Simulation summary

1. fluorite-type lead fluoride: PET-OMAD-S (machine-learned potential) (remark: without LO-TO splitting) highest optical phonon frequency at Γ 239 cm^-1 [measured: highest zone-centre phonon = 257 cm⁻¹ (300 K, Raman scattering)]
2. ordered PbGe0.5Sn0.5 (space group P3m1), under biaxial strain of -2.4% in the (0001) plane: LDA density of states within about 0.2 eV of the Fermi energy 0.202 states/eV per atom, E_strain 11.36 meV per atom, average of the two in-plane principal stresses (tension taken as positive) -2.451 GPa
3. NiRhRuTa (space group Pmmm): SCAN density of states within about 0.2 eV of the Fermi energy 0.687 states/eV per atom, ⟨v_F⟩ 3.843 10⁵ m/s
4. TiZrClF5 (space group I4mm): SOGGA (remark: not the ground state; doubtful: it includes the strain energy of another functional's geometry) ΔH_mix relative to ZrTiF6 (Fm-3m) and ZrTiCl6 (Fm-3m) 29.84 meV per atom
5. TiHf2Ba3O9 (space group P-3m1): SevenNet-0 (machine-learned potential) compression modulus 160 GPa
6. zinc-blende GaN (space group F-43m), +4.5% shear strain between [110] and [001]: PBEsol+D3(BJ) lowest zone-centre optic mode frequency (negative when imaginary) 539.0 cm^-1, mean clamped-ion dielectric constant 5.947, long-wavelength refractive index n_∞ averaged over polarisation directions 2.439 [measured: unstrained GaN (sphalerite, F-43m): refractive index = 2.3 (298 K, average between LO phonon and gap (n infinity)); unstrained GaN (zinc blende, F-43m): electronic permittivity = 5.35 (single crystal, 300 K)]
7. Cu2CaSiS4 (space group I-42m): GW (G0W0 from r²SCAN) computed minimum vertical band gap 2.819 eV
8. Ge5SSe2Te2 (space group R3m): r²SCAN (remark: without LO-TO splitting) highest optical phonon frequency at Γ 242 cm^-1
9. SiGe (space group R-3m), +3% biaxial strain in the (11-20) plane, other dimensions held: Tersoff (force field) E_strain 23.62 meV per atom, average of the two in-plane principal stresses (tension taken as positive) 5.551 GPa
10. ordered Sn0.25Si0.25Ge0.5 (space group Pm), uniaxial strain ∥ [010]: +1%: r²SCAN density of states within about 0.2 eV of the Fermi energy 0.021 states/eV per atom, E_strain 0.877 meV per atom, uniaxial stress σ (positive in tension) 1.102 GPa
11. WVC (space group P-3m1): PBEsol ρλ perpendicular to the c-axis 10.52 10⁻¹⁶ Ω m², ρλ along the c-axis 8.421 10⁻¹⁶ Ω m², ν_VRH 0.255, longitudinal sound speed in the polycrystalline material 6.437 km s⁻¹, shear sound speed (polycrystalline) 3.690 km s⁻¹, elastic-constant Debye temperature T_D 540.6 K
12. Ga3CuAs2Se2 (space group P-4m2), at 3 gigapascals: SCAN0 volume 21 Å³ per atom
13. GaRhVTi (space group F-43m): r²SCAN computed band gap E_g 0.2 eV
14. SrCl2 (space group P42/mnm): PBEsol (remark: without LO-TO splitting) highest optical phonon frequency at Γ 231 cm^-1
15. lanthanum tantalate (space group P4/nbm): HSE06 computed minimum vertical band gap 6.038 eV
16. W3Ta2Ti (space group P2/m): EAM (force field) compression modulus 220 GPa
17. TiV2Ru (space group F-43m), at 6 GPa: r²SCAN volume 13 Å³ per atom
18. Sn2Au2Ni (space group P-6m2): LDA (remark: doubtful: it includes the strain energy of another functional's geometry) formation energy per atom -0.1 eV/atom
19. AlRhW (space group P3112): mBEEF volume 14 Å³ per atom
20. Ba4SiP (space group P4/mmm): HSE06 C33 56.46 GPa, C44 8.18 GPa, ν_VRH 0.299, longitudinal sound speed in the polycrystalline material 3.250 km s⁻¹, shear sound speed (polycrystalline) 1.740 km s⁻¹, elastic-constant Debye temperature T_D 169.1 K
21. ordered LiIn0.75Ga0.25 (space group P4/mmm): r²SCAN+rVV10 (remark: doubtful) density of states within about 0.2 eV of the Fermi energy 0.265 states/eV per atom
22. Pb2Mn (space group I4/mcm), sheared by +4.5% between the [110] and [001] axes: LDA magnetic moment 0.0 Bohr magnetons per atom
23. PbSrTeO6 (space group P312), sheared by +1.5% between the [0001] and [11-20] axes: MACE-MPA-0+D3(BJ) (machine-learned potential) E_strain 0.363 meV per atom, shearing stress 0.491 GPa
24. Bi2CaSrBa2Br2 (space group R3m): rev-vdW-DF2 shear sound speed (polycrystalline) 1.535 km s⁻¹, elastic-constant Debye temperature T_D 147.0 K